Calculated properties

vacancy-ordered double perovskite cesium zirconium bromide by HSE => calculated band gap 3.9 eV; vs lab value: Cs2ZrBr6 (Fm-3m): optical gap 3.76 eV (nanostructure, UV-visible absorption onset)